First-principles data

According to r²SCAN+U, Na2LiNi3O8 in Pm has an energy of formation of -1.14 eV/atom.
According to r²SCAN, HfNi12Ga3 in P4/mmm (remark: the magnetic order is undecided) has a net moment of 0.16 μB/atom.
At the r²SCAN+rVV10 level, Ge4As2Te7 in No. 166 shows an energy of formation of -0.01 eV/atom.
According to r²SCAN, VFe in Pm-3m has an energy of formation of -0.06 eV/atom.
According to r²SCAN+rVV10, LiMn2AsTe in No. 129 has a calculated band gap of 0.98 eV.
Experiment gives CaZn(CO3)2 (R-3) a density of 3.45 g/cm³ (minrecordite). At the HSE06 level, minrecordite CaZn(CO3)2 shows a calculated least direct gap of 7.08 eV and a density of 3.45 g/cm³.
According to r²SCAN, skutterudite cobalt triarsenide has a shear modulus of 97.1 GPa and a Young's modulus of 231 GPa.
At the r²SCAN level, silver hexafluorosilicate in No. 164 shows an energy of formation of -2.46 eV/atom.
At the r²SCAN level, K2Tc2F11 in No. 139 (remark: the magnetic order is undecided) shows a largest atomic moment of 1.30 μB, a magnetisation of 0.00 T, a size of the spin polarisation at Fermi level of 0.0 % and a lead of parallel spins over the best other order of -1 meV per magnetic atom.
According to HSEsol, SrAl2TeSe3 in No. 5 has a calculated band gap of 3.42 eV.
According to r²SCAN+rVV10, LiNdSe2 in No. 164 (remark: 4f moments left out) has a net moment of 0.00 μB/atom.
Measurements on AlH3O3 (P21/c) find a volume of 7.39 Å³/atom (diffraction). According to r²SCAN+rVV10, AlO(OH)·H2O in No. 7 has a volume of 7.2 Å³/atom.
At the r²SCAN+rVV10 level, FrTlI2Br2 in No. 15 shows a calculated band gap of 1.59 eV.
According to r²SCAN+rVV10, SnP2S6 in No. 146 has an energy of formation of -0.37 eV/atom.
As measured, MnO (cubic, Fm-3m) has a formation enthalpy of -385.1 kJ/mol, or -1.996 eV/atom (298 K). According to PBE, wurtzite MnO in P63mc has an energy of formation of -1.36 eV/atom.
According to r²SCAN+U, MnSnWO6 in No. 102 has a density of 7.10 g/cm³ and an energy above competing phases of 82 meV/atom.